First-principles data

## tetragonal MgZrAg in P4/nmm, no. 129
HSE06 results
compression modulus: 69 GPa

## monoclinic In8Al2P8BiSb in Pm, no. 6, +1% equibiaxial strain in (010)
r2SCAN results
mean atomic volume: 27.0 Å³ per atom

## monoclinic AuTlI4 in C2/m, no. 12
SCAN results
calculated minimum vertical band gap: 0.704 eV

## rhombohedral Zn2LaBiO6 in R-3, no. 148, [11-20]–[1-100] shear strain: +5.4%
GW (G0W0 from r²SCAN) results
calculated minimum vertical band gap: 3.640 eV

## hexagonal Fe3PbTe2 in P63/mmc, no. 194, lattice parameters set to Fe3GeTe2 values
rVV10 results
largest local spin magnetic moment μ_spin: 2.365 Bohr magnetons
polycrystalline Poisson's ratio ν (Hill average): 0.380

## monoclinic Mg2SiGeO6 in C2/m, no. 12
MACE-MPA-0 (machine-learned potential) results
formation energy per atom: -2.41 eV/atom

## rhombohedral PdZnO2 in R-3m, no. 166, [1-100]–[0001] shear strain: +3.6%
PBEsol results
near-Fermi-level density of states (DOS, window half-width ≈ 0.2 eV): 0.673 states/eV per atom
⟨vF⟩: 3.768 10⁵ m/s
ΔE vs. the undeformed cell: 2.196 meV/atom
σ_shear: 1.701 GPa

## tetragonal ZrIr2SiGe in I4mm, no. 107, under uniaxial strain of -3% in the [001] direction
PBEsol results
mean atomic volume: 15.7 Å³ per atom

## tetragonal Ta12Os3Ir in I4/mmm, no. 139
r2SCAN results
near-Fermi-level density of states (DOS, window half-width ≈ 0.4 eV): 0.507 states/eV per atom

## orthorhombic LaPb2 in Cmmm, no. 65
r2SCAN results
near-Fermi-level density of states (DOS, window half-width ≈ 0.2 eV): 0.494 states/eV per atom

## ε-Cu3Sn in Pmmn, +2.4% uniaxial strain along [010]
WC results
calculated Eg: 0.00 eV
observed: unstrained Cu3Sn (phase not stated): band gap = 0 eV (a metal, no gap)

## monoclinic cobalt monogermanide
PBEsol results
cell parameter a: 11.53 Å
unit cell dimension b: 3.712 Å
lattice parameter c: 4.863 Å
density ρ: 8.517 g/cc
avg. NN distance rNN: 2.365 Å
conventional-cell β: 99.67 deg
observed: a = 11.65, b = 3.807, c = 4.945 Å (on the paper's own axes), density = 8.24 g/cm³ (Ni3Sn4 type, pycnometric)

## cubic FeIr2Ge in Fm-3m, no. 225
r2SCAN results
net spin moment: 1.15 μB per atom

## trigonal Mg2BeCd3Te6 in P3m1, no. 156
GLLB-SC results
average electron effective mass: 0.15 m_e

## cubic KBaHgSb in F-43m, no. 216
TASK results
calculated Eg: 1.78 eV

## A-type cerium sesquioxide, -1.5% equibiaxial strain in (11-20)
PBEsol results
spin polarisation near the Fermi level: 92.92 %
largest local spin magnetic moment μ_spin: 0.887 Bohr magnetons
ΔE vs. the undeformed cell: 4.307 meV/atom
average in-plane stress (tensile positive): -2.860 GPa

## WC-type molybdenum monocarbide, [0001]–[11-20] shear strain: +5.4%
r²SCAN+rVV10 results
near-Fermi-level density of states (DOS, window half-width ≈ 0.2 eV): 0.205 states/eV per atom
⟨vF⟩: 5.730 10⁵ m/s
ΔE vs. the undeformed cell: 25.18 meV/atom
σ_shear: 14.38 GPa

## hcp ruthenium metal in P63/mmc, no. 194, +0.8% equibiaxial strain in (0001)
CHGNet 0.3.0 (machine-learned potential) results
ΔE vs. the undeformed cell: 1.809 meV/atom
average in-plane stress (tensile positive): 2.884 GPa

## triclinic Mn3Fe6Ni4Pd2 in P-1, no. 2
PET-OMat-S (machine-learned potential) results
formation energy per atom: 0.04 eV/atom

## Pb2HfNbO6 in I4mm
PBEsol+DMFT results
largest lasting magnetic moment of any d shell in the paramagnetic regime: 0.562 Bohr magnetons
instantaneous d-shell moment (maximum over sites): 1.475 Bohr magnetons
quasiparticle mass enhancement: 1.702

## tetragonal Zr2Ta3NbN2 in P4mm, no. 99, +0.8% equibiaxial strain in (001)
r²SCAN+SOC results
mean atomic volume: 15.5 Å³ per atom

## rhombohedral ScIn3S6 in R32, no. 155, R32 ordering, 38% unlike pairs
PET-MAD-S 1.6 (machine-learned potential) results
formation energy per atom: -1.11 eV/atom

## triclinic C10H8ClNO2S in P-1, no. 2
SevenNet-0+D3(BJ) (machine-learned potential) results
polycrystalline shear modulus in the Voigt-Reuss-Hill approximation: 4.22 GPa
aggregate Young's modulus Y (VRH): 11.05 GPa
polycrystalline Poisson's ratio ν (Hill average): 0.311

## WCr10 in C2/m, +1% biaxial strain in the (010) plane
PBEsol results
near-Fermi-level density of states (DOS, window half-width ≈ 0.4 eV): 0.777 states/eV per atom
ΔE vs. the undeformed cell: 4.244 meV/atom
average in-plane stress (tensile positive): 5.735 GPa

## tetragonal PTO
MACE-MPA-0 (machine-learned potential) results
mean atomic volume: 14.4 Å³ per atom
observed: volume = 12.63 Å³/atom (diffraction)

## orthorhombic KTl3I4 in Cmmm, no. 65
r²SCAN-L results
formation energy per atom: -1.10 eV/atom

## tetragonal LiNbIrAl in P-42m, no. 111
HSEsol results
mean atomic volume: 14.4 Å³ per atom

## orthorhombic BaCaTi2O6 in Pmm2, no. 25
r2SCAN results
mean atomic volume: 12.3 Å³ per atom

## rhombohedral Ga4Al3As7 in R3, no. 146, pressurized to 6 GPa
HSE06 results
average electron effective mass: 0.32 m_e

## trigonal Hf2TaV3C4 in P-3m1, no. 164
MACE-MPA-0 (machine-learned potential) results
remark: without LO-TO splitting
ω_max(Γ): 594 cm^-1

## cubic FePt2Ge in Fm-3m, no. 225
r2SCAN results
mean atomic volume: 14.7 Å³ per atom

## orthorhombic Ba2SO in Pmma, no. 51, P2/m ordering, 50% unlike pairs
r2SCAN results
mean atomic volume: 26.1 Å³ per atom